Simulation summary

## hexagonal H2CdO2
r2SCAN+D4 results
calculated band gap: 2.24 eV
experiment: H2CdO2 (P-3m1): band gap 4.45 eV (nanostructure, 40 nm, optical absorption)

## KN3 (space group P4/mmm), at the lattice parameters of RbN3
HSE06@PBE results
calculated band gap: 4.81 eV

## MgZn3O4 (space group Pm)
PBE0@PBE results
calculated band gap: 3.69 eV
experiment: MgZn3O4 (alloy, P63mc): band gap 3.83 eV (film, optical absorption)

## W2Mo2STe7 (space group Pm), -2% uniaxial strain along [100]
HSE06@PBE results
calculated band gap: 1.18 eV

## NaLiO (space group I4/mmm)
DFT (PBEsol) results
calculated band gap: 1.56 eV

## BiSbTe3 (space group R3m), under biaxial strain of -0.75% in the (0001) plane
r2SCAN+rVV10+SOC results
remark: doubtful: the gap is so narrow that the bands may be crossed or inverted
calculated band gap: 0.02 eV

## hexagonal diamond Si, +1% biaxial strain parallel to (10-10), zero out-of-plane strain
GW (G₀W₀@LDA) results
calculated band gap: 0.95 eV
experiment: unstrained Si (4H, P63/mmc): optical gap 1.2 eV (single crystal)

## WGeSi (space group Cm), ε_[100] = +1.2%, uniaxial
DFT (PBE) results
calculated band gap: 0.00 eV

## InScO3 (space group R32), on the lattice of InGaO3
DFT (PBE) results
calculated band gap: 3.12 eV

## BaSrZr2O6 (space group Amm2), +3% biaxial strain in the (100) plane
HSE06@PBE results
calculated band gap: 5.25 eV

## MnVC2 (space group P-6m2), uniaxial strain ∥ [0001]: -3%, transverse dimensions constant
DFT (PBE) results
calculated band gap: 0.00 eV

## HfPdCo2Si4 (space group Pm), under an applied pressure of 8 GPa
r2SCAN meta-GGA results
calculated band gap: 0.00 eV

## MgSnO2 (space group P4/nmm)
HSE06@PBE results
calculated band gap: 2.13 eV

## Se (space group P3121)
HSE06 hybrid DFT results
calculated band gap: 0.99 eV
experiment: band gap 1.81 eV

## CsRbSCl6 (space group P4/nmm)
HSE06@PBE results
calculated band gap: 3.03 eV

## TaSbS5 (space group Pm)
HSE06@PBE results
calculated band gap: 1.31 eV

## BaPbZr2O6 (space group Amm2)
AM05 results
calculated band gap: 3.31 eV

## MgZnSe2 (space group R-3m), ε_[0001] = +1%, uniaxial
WC results
calculated band gap: 0.23 eV

## MgZnO2 (space group P3m1)
HSE06@PBE results
calculated band gap: 3.46 eV
experiment: Mg0.5Zn0.5O (alloy): band gap 4.5 eV (film)

## InAlSe2 (space group Cm), -1% uniaxial strain along [100]
PBE+D3(BJ) results
calculated band gap: 1.25 eV

## pyrochlore Lu2Ti2O7 (space group Fd-3m)
r2SCAN+rVV10 results
calculated band gap: 3.06 eV

## Hf2TiS3Se3, sheet, +3% biaxial strain in its plane
HSE06 hybrid DFT results
calculated band gap: 1.48 eV

## CsRbSr2Cl6 (space group Amm2), under biaxial strain of -0.5% in the (001) plane
DFT (PBE) results
calculated band gap: 5.23 eV

## SnSi7C8 (space group Pm)
HSE06@PBE results
calculated band gap: 2.42 eV